SevenNet-0 (machine-learned potential) run on InBN2 (P3m1) finished: volume = 10.8 Å3/atom
MACE-MPA-0 (machine-learned potential) run on tetragonal SrAl2HfO6 (P4/mmm), 6 GPa finished: volume = 10.0 Å3/atom
PBEsol run on monoclinic PdSb2 (C2/c) finished: volume = 24.6 Å3/atom [experimental value: PdSb2 (Pa-3): volume 22.51 Å³/atom (diffraction)]
PBEsol run on orthorhombic Ag3Cu3Sn2 (Pmm2) finished: volume = 16.1 Å3/atom
MACE-MPA-0 (machine-learned potential) run on tetragonal HfZr2TiO8 (I-42m) finished: volume = 11.4 Å3/atom
SevenNet-l3i5 (machine-learned potential) run on MnFe2Al (I4/mmm), +0.75% biaxial strain in the (100) plane finished: volume = 11.6 Å3/atom
r²SCAN run on B2 RuAl (Pm-3m), -2.4% uniaxial strain along [110] finished: volume = 13.1 Å3/atom [experimental value: unstrained RuAl (Pm-3m): volume 13.39 Å³/atom (diffraction)]
PBE run on rhombohedral Ge3Si3N8 (R3), ε_[0001] = +1%, uniaxial finished: volume = 10.7 Å3/atom